| crystal | symmetry | case | theory | remark | ω$_{max}$(Γ) [1/cm] | lab value |
|---|---|---|---|---|---|---|
| intermetallic CaCu$_{2}$Sn$_{2}$ | #12 | -1.5% axial strain along [001] at fixed cross-section | MACE-MPA-0 (machine-learned potential) | without LO-TO splitting | 203 | - |
| beta-cristobalite SiO2 | I-42d | +1% uniaxial strain along [110] | PBEsol | without LO-TO splitting | 1114 | unstrained SiO2 (P42/mnm): highest zone-centre phonon = 966.2 cm⁻¹ (Raman) |
| ordered Mg$_{0.25}$Cd$_{0.5}$Zn$_{0.25}$O | #74 | - | MACE-MPA-0 (machine-learned potential) | without LO-TO splitting | 473 | - |
| RhNiIn₂ | Fm3̄m | - | PET-OMat-S (machine-learned potential) | without LO-TO splitting | 165 | - |
| intermetallic NbMo$_{3}$ | #71 | at 8 GPa | PET-OMAD-S (machine-learned potential) | without LO-TO splitting | 276 | - |
| ordered Mg$_{0.5}$Zn$_{0.5}$O | #164 | - | PBEsol | without LO-TO splitting | 645 | - |
| Ti2VSi2 | P4/mbm | -0.5% uniaxial strain along [110] | r2SCAN | without LO-TO splitting | 496 | - |
| CrB-type NiB | - | +3% [010]/[100] shear strain | r2SCAN | without LO-TO splitting | 796 | - |
| ordered Ge$_{0.5}$Si$_{2.5}$C | #38 | at 3 GPa | HSE06 | without LO-TO splitting | 668 | - |
| SrOF | #12 | - | r2SCAN | without LO-TO splitting | 878 | - |
| ordered BeS$_{0.5}$Se$_{0.5}$ | #122 | - | LDA | without LO-TO splitting | 648 | - |
| Ba$_{4}$PoTe$_{3}$ | #221 | (001)-plane biaxial strain: +0.8% | PBEsol | without LO-TO splitting | 101 | - |
| Ge$_{3}$Ga$_{3}$Sb$_{3}$SeS$_{2}$ | #157 | under uniaxial strain of +2% in the [11$\bar{2}$0] direction | HSE06+D3(BJ) | without LO-TO splitting | 309 | - |
| Si3Ge2Sn | I-4m2 | -3.6% uniaxial strain along [001], other dimensions held | GFN1-xTB (tight binding) | without LO-TO splitting | 451 | - |
| intermetallic ZrNi$_{5}$ | #65 | under uniaxial strain of +0.8% in the [010] direction | PET-OMAD-S (machine-learned potential) | without LO-TO splitting | 263 | - |
| ordered CdSe$_{0.75}$Te$_{0.25}$ | #8 | - | PBEsol | without LO-TO splitting | 179 | - |
| YHBr$_{2}$ | #194 | (0001)-plane biaxial strain: +1.2% | r2SCAN+D3(BJ) | without LO-TO splitting | 1071 | - |
| B35 FeGe | - | (10$\bar{1}$0)-plane biaxial strain: -1.5% | PBEsol | without LO-TO splitting | 355 | unstrained FeGe (cubic B20, P213): highest zone-centre phonon = 290 cm⁻¹ (single crystal, far-infrared reflectivity) |
| HgCu$_{2}$GeSe$_{2}$Te$_{2}$ | #42 | (010)-plane biaxial strain: +1.6% | PBEsol | without LO-TO splitting | 230 | - |
| copper scandium sulfide CuScS$_{2}$ | #122 | using the CuInS$_{2}$ cell parameters | HSE06 | without LO-TO splitting | 351 | - |
| magnesium iridium gallium germanide Mg$_{3}$IrGa$_{3}$Ge$_{2}$ | #189 | - | MACE-MPA-0 (machine-learned potential) | without LO-TO splitting | 195 | - |
| indium bismuth telluride InBiTe$_{2}$ | #160 | - | r2SCAN | without LO-TO splitting | 123 | - |
| ZrTi2Ni3Si3 | P3m1 | -1.5% biaxial strain in the (0001) plane | r2SCAN | without LO-TO splitting | 359 | - |
| ZnGePAs | I212121 | - | r2SCAN | without LO-TO splitting | 361 | - |
| Ag$_{2}$GeCdCl$_{6}$ | #146 | - | PBEsol | without LO-TO splitting | 249 | - |
| L1₂-ordered AgPd$_{3}$ | - | (001)-plane biaxial strain: -2.25% | HSE06 | without LO-TO splitting | 219 | - |
| Nb2TaMo | C2/m | - | PET-MAD-S 1.6 (machine-learned potential) | without LO-TO splitting | 189 | - |
| intermetallic MgSnCu$_{3}$Ag | #160 | - | r2SCAN | without LO-TO splitting | 291 | - |
| cadmium sulfide CdS | #136 | -3.6% axial strain along [110] at fixed cross-section | r2SCAN+D4 | without LO-TO splitting | 331 | CdS (F-43m): highest zone-centre phonon = 246 cm⁻¹ (film, 4.1 nm, 100 K, in situ resonant Raman) |
| TiPt5P | P4/mmm | - | PBEsol | without LO-TO splitting | 355 | - |
| HfSnO4 | Pmn21 | - | r2SCAN | without LO-TO splitting | 691 | - |
| ordered BeCd$_{0.5}$Hg$_{0.5}$Te$_{2}$ | #82 | - | PBEsol | without LO-TO splitting | 465 | - |